DFT results

At the HSEsol+SOC level, the (110) surface of cubic ThNiPb in F-43m (7.0 Å thick film) shows a calculated band gap E_g of 0.00 eV.
According to HSE06, the (001) surface of tetragonal Ba₂NiN₂ in I4/mmm (12.6 Å thick film) has a calculated band gap E_g of 1.25 eV.
At the HISS level, the (010) surface of monoclinic Ca₆O₅F in C2/m (15.2 Å thick film) shows a calculated band gap E_g of 0.00 eV.
At the HSE06+D3(BJ) level, a free-standing 2D crystal of monoclinic Hf₂SnS₅Se in Cm (number of layers: 2) shows a calculated band gap E_g of 1.48 eV.
According to HSE06, monoclinic ordered Sr₁.₅Ca₀.₅IrAuIn₄ in Cm has a calculated band gap E_g of 0.00 eV.
At the HSE06 level, rhombohedral CaLa₂ZrO₆ in R-3 shows a calculated band gap E_g of 5.93 eV.
At the HSE06 level, a (101)-oriented film of BaMgAu (thickness ≈ 12 Å, indices referred to the ordered cell, Ge substituted for the outermost Au) shows a calculated band gap E_g of 0.00 eV.
According to HSE06, the (100) surface of tetragonal KNa₂VSe₄ in I-42m (11.2 Å thick film) has a calculated band gap E_g of 1.94 eV.
At the HISS level, the (010) surface of monoclinic KTaO₃ in C2/c (10.6 Å thick film) shows a calculated band gap E_g of 5.54 eV. In experiments on KTaO3 (Pm-3m), the band gap is 3.5 eV (n-type).
According to HSE06, tetragonal VRu₄Ge₃ in I4/mmm has a calculated band gap E_g of 0.00 eV.
At the HSE06 level, a free-standing 2D crystal of orthorhombic CoTeI in Pmmn (number of layers: 3) shows a calculated band gap E_g of 0.00 eV.
According to TASK, the (10-10) surface of rhombohedral InSbSe₂ in R-3m (9.6 Å thick film) has a calculated band gap E_g of 0.56 eV.
At the HSE06 level, the (110) surface of orthorhombic InAl₂As₃ in Cmc2₁ (12.3 Å thick film) shows a calculated band gap E_g of 2.07 eV.
At the HSE06 level, the (11-20) surface of hexagonal Co₃NiCu₂ in P-6m2 (7.4 Å thick film) shows a calculated band gap E_g of 0.00 eV.
According to N12-SX, trigonal Sb₂Se₃ in P-3m1 has a calculated band gap E_g of 0.62 eV. In experiments on Sb2Se3 (phase not stated), the band gap is 1.2 eV (direct, approximate).
According to HISS, the (100) surface of tetragonal La₄HfAs₅ in I4 (4.7 Å thick film) has a calculated band gap E_g of 0.00 eV.
According to HSE06, the (100) surface of tetragonal Ta₂NbGa₂ in P4/mbm (10.3 Å thick film) has a calculated band gap E_g of 0.00 eV.
According to r²SCAN+rVV10, the (001) surface of MgRh2Si in Cmcm (14.0 Å film) has a calculated band gap E_g of 0.00 eV.
At the HSE06 level, triclinic ordered MgSi₀.₇₅Ge₀.₂₅P₀.₅As₁.₅ in P1 shows a calculated band gap E_g of 1.88 eV.
According to HSE12s, monoclinic TiGeO₄ in C2/m has a calculated band gap E_g of 4.91 eV.
According to vdW-DF3-opt1, Cs2GaH4Cl in P4/mmm has a calculated band gap E_g of 0.53 eV.
According to HSE06, orthorhombic Ru₃NiAl₆ in Amm2 has a calculated band gap E_g of 0.00 eV.
According to HSE06, the (100) surface of orthorhombic K₂TlPO₄ in Imm2 (14.2 Å thick film) has a calculated band gap E_g of 3.62 eV.
At the HSE06+D3 level, a free-standing 2D crystal of monoclinic ordered GaTe₀.₂₅Se₀.₂₅S₀.₅ in Pm (number of layers: 2) shows a calculated band gap E_g of 2.10 eV.
At the r²SCAN+rVV10 level, the (010) surface of orthorhombic GeO₂ in Pna2₁ (10.8 Å thick film) shows a calculated band gap E_g of 2.84 eV. Experimentally, bulk GeO2 (rutile, P42/mnm) has a band gap of 4.68 eV (10 K, optical absorption).
At the HSE06 level, the (001) surface of orthorhombic Ni₅GeAs₂ in Immm (16.8 Å thick film) shows a calculated band gap E_g of 0.00 eV.
According to PBEsol, the (100) surface of Ca4FeO5 in I4/m (7.3 Å film) has a calculated band gap E_g of 0.00 eV.
According to vdW-DF2, hexagonal MoRu₄Co in P-6m2 has a calculated band gap E_g of 0.00 eV.
According to HSE06, the (001) surface of Sr2SbBr in I41/amd (10.0 Å film) has a calculated band gap E_g of 1.77 eV.
At the HSEsol level, a (001)-oriented film of Ca₂CdO₃ (approximately 10 Å thick, {110} in cubic notation) shows a calculated band gap E_g of 2.65 eV.
According to PBEsol, In3Ga2AlP4Sb2 in Cm has a calculated band gap E_g of 0.00 eV.
According to HISS, monoclinic CuMnBiSe₃ in P2₁/m (remark: not the ground state) has a calculated band gap E_g of 1.00 eV.